fcc Rh, uniaxial strain ε = +1% along [110]; PBEsol+DMFT; largest lasting moment of a d shell in the paramagnet: 0.134 μB; largest instantaneous moment of a d shell: 1.326 μB; mass enhancement of the quasiparticles: 1.232
monoclinic TiCu₂Sr₂Se₅ (C2/m); SevenNet-l3i5 (machine-learned potential); formation energy: -1.2 eV/atom
cubic PdMn₂Cr (Fm-3m), cell parameters taken from CrMn₂Ni; MS-B86bl (remark: doubtful); net magnetic moment: 1.3 μB/atom
monoclinic GaAlO₃ (C2/c), under biaxial strain of -0.8% in the (001) plane; PBEsol; mean electron effective mass: 0.33 m_e
triclinic In₄Ag₄Se₅S₃ (P1), under biaxial strain of +1% in the (001) plane; PET-OMat-S (machine-learned potential); energy relative to the unstrained cell: 1.106 meV/atom; mean in-plane stress, positive in tension: 0.652 GPa
CoAu3C6N6 (P-31m); PBEsol (remark: doubtful: two programs disagree under PBEsol); formation energy: 0.5 eV/atom
monoclinic C₅H₅BO₄ (P2₁/c), under biaxial strain of -1.2% in the (001) plane; rVV10; volume: 9 Å³/atom; vs expt.: unstrained C5H5BO4 (P21/c): volume 10.04 Å³/atom (100 K, diffraction)
chalcopyrite CdGeAs₂, under biaxial strain of +0.75% in the (110) plane; r2SCAN (remark: doubtful: so small a gap may close between the k-points); theoretical band gap: 0.1 eV; vs expt.: unstrained CdGeAs2 (I-42d): band gap 0.53 eV